DFT results

| Crystal | measured | Method | Remark | Atomic volume [Å³ per atom] |
|---|---|---|---|---|
| 3C-barium ruthenate | BaRuO3 (R-3m): volume 13.78 Å³/atom (diffraction) | LDA | doubtful | 12 |